DFT results

1. MoNb2WTa2C3N3 in Cm: PET-OMat-S (machine-learned potential) formation enthalpy -0.6 eV/atom
2. VNaKF6 in F-43m: MS2 (remark: doubtful) D(E) averaged from about 0.4 eV below to about 0.4 eV above E_F 0.424 states/eV per atom, spin polarisation of the electronic states near the Fermi level 100 %
3. Sn4Cu in Ccce: DFT (LDA) (remark: doubtful: it includes the strain energy of another functional's geometry) formation enthalpy 0.0 eV/atom
4. Mo5Nb in P2/m: PET-MAD-S 1.6 (machine-learned potential) G_H 90.27 GPa, Young's modulus E in the Hill approximation 230.1 GPa, Voigt-Reuss-Hill Poisson ratio ν_VRH 0.275, polycrystalline longitudinal elastic wave velocity v_l 5.432 km/s, speed of sound (shear waves, polycrystal) 3.028 km/s, Θ_D (elastic) 397.5 K
5. SnGe2Se2Te in P3m1: DFT-PBE G_H 21.52 GPa, Young's modulus E in the Hill approximation 53.16 GPa, single-crystal elastic constant C11 84.00 GPa, single-crystal elastic constant C12 21.11 GPa, single-crystal elastic constant C13 20.58 GPa
6. SnSi2 in Cm: PET-OMAD-S (machine-learned potential) G_H 32.33 GPa, Young's modulus E in the Hill approximation 83.30 GPa, Voigt-Reuss-Hill Poisson ratio ν_VRH 0.288, empirically estimated Vickers hardness 4.882 GPa, polycrystalline longitudinal elastic wave velocity v_l 5.228 km/s, speed of sound (shear waves, polycrystal) 2.852 km/s
7. full-Heusler AlMn2V, (110) face, 4.1 Å slab: DFT-PBEsol (remark: doubtful) D(E) averaged from about 0.2 eV below to about 0.2 eV above E_F 0.865 states/eV per atom, spin polarisation of the electronic states near the Fermi level -42.77 %, largest local magnetic moment (spin contribution) 2.049 Bohr magnetons
8. AlGa4InP6 in P3m1: DFT-PBE calculated largest gap near E_F 0.937 eV, calculated gap between the highest occupied and lowest unoccupied levels 0.937 eV
9. ordered W0.75Mo0.25Te2 in P-6m2, antimony replacing tungsten (Sb_{W}) (site 2 of 2), sublattice concentration 1/9: rev-vdW-DF2 a 3.592 angstrom, unit cell dimension c 28.00 angstrom, mean distance between the dopant and its 6 nearest neighbours 2.960 angstrom, relative change in volume per atom 2.438 %
10. In2Sc2YN5 in C2/m, (110) face, 9.4 Å slab: rVV10 calculated VBM–CBM gap 0.6 eV
11. GaAl4Sb5 in R3m, (11-20) surface, 8.8 Å film: DFT (LDA) (remark: doubtful: it includes the strain energy of another functional's geometry) surface formation energy 0.7 J/m^2
12. SnCdSi2O7 in C2: DFT-PBEsol formation enthalpy -2.3 eV/atom
13. ordered SnSi1.5Ge0.5C2 in R3m, (11-20) face, 5.1 Å slab: DFT-PBEsol D(E) averaged from about 0.2 eV below to about 0.2 eV above E_F 0.324 states/eV per atom
14. NaI in Fm-3m, (110) face, 6.8 Å slab: HSEsol ionization potential (IP) 6.1 eV; vs measured: NaI (Fm-3m): ionisation energy = 7.26 eV (photoelectric threshold)
15. BaSi in Cmcm, (100) face, 9.9 Å slab: DFT-PBEsol vacuum work function 2.7 eV
16. cubic TiSrO3: rigid-ion Morse (force field) G_H 96.35 GPa, Young's modulus E in the Hill approximation 242.9 GPa, single-crystal elastic constant C11 255.2 GPa, single-crystal elastic constant C12 126.0 GPa, single-crystal elastic constant C44 125.9 GPa; vs measured: shear modulus = 116.78 GPa (perovskite, 298 K, Hill average of single-crystal elastic constants, ultrasonic pulse), Young's modulus = 267 GPa, C11 = 311.6 GPa (cubic perovskite, single crystal, 295 K, resonant ultrasound spectroscopy), C12 = 105 GPa (cubic), C44 = 121.5 GPa (single crystal, 300 K)
17. FeSi-type AlPt: MEAM (force field) mean atomic volume 15 Å³/atom
18. KCl, (110) slab, thickness ≈ 8 Å, Rb substituted for the outermost K: DFT-HSE06 ionization potential (IP) 6.2 eV
19. WO3 in P4/mmm, biaxially strained by +2% in the (001) plane: DFT-r2SCAN calculated largest gap near E_F 0.647 eV, calculated gap between the highest occupied and lowest unoccupied levels 0.647 eV; vs measured: unstrained WO3 (monoclinic, P21/c): band gap = 2.8 eV
20. Al2GaPAs2 in Imm2, (010) face, 18.0 Å slab: revPBE+D3(BJ) calculated VBM–CBM gap 1.0 eV
21. AlGa2Li3O6 in C2/m, (010) face, 8.6 Å slab: MACE-MPA-0+D3(BJ) (machine-learned potential) surface formation energy 2.0 J/m^2
22. GeSi5 in P-3m1, bismuth replacing germanium (Bi_{Ge}), sublattice concentration 1/8: PET-OMat-S (machine-learned potential) substitution energy E_sub 1.6 eV
23. HfNi5 in F-43m, Au substituting for Ni (16-fold site), 1 in 20: DFT-PBEsol a 6.615 angstrom, mean distance between the dopant and its 16 nearest neighbours 2.804 angstrom, relative change in volume per atom 1.651 %
24. TeSeO6 in C2, sheet, 2 layers: HSE06@PBE calculated VBM–CBM gap 4.2 eV
25. GaInO3 in R3c, neutral gallium vacancy (V_{Ga}), supercell size: 40 atoms, reference: pure elements: DFT (LDA) (remark: doubtful: it includes the strain energy of another functional's geometry) formation enthalpy 9.5 eV
26. TiHf3CN3 in P4mm, (110) face, 11.3 Å slab: r2SCAN+rVV10 (remark: doubtful: it includes the strain energy of another functional's geometry) surface formation energy 1.9 J/m^2
27. VTaN2 in Imm2, (100) face, 4.3 Å slab: r2SCAN+rVV10 (remark: doubtful: it includes the strain energy of another functional's geometry) surface formation energy 3.8 J/m^2
28. Sb2SSeTe in R3m: HSE06@PBE calculated VBM–CBM gap 0.7 eV
29. Pd2CoTi3Ge3 in Amm2: SevenNet-l3i5 (machine-learned potential) G_H 52.00 GPa, Young's modulus E in the Hill approximation 140.1 GPa
30. delafossite CuLaO2 in R-3m, (11-20) face, 5.8 Å slab: DFT-r2SCAN surface formation energy 0.9 J/m^2
31. ordered Hg0.5Zn0.5S in P63mc, neutral sulfur vacancy (V_{S}) (next to 1 Hg and 3 Zn), supercell size: 32 atoms, reference: pure elements: DFT-PBEsol formation enthalpy 2.2 eV
32. orthorhombic PtSi in Pnma, (010) face, 7.2 Å slab: DFT-PBE (remark: doubtful: it includes the strain energy of another functional's geometry) surface formation energy 1.5 J/m^2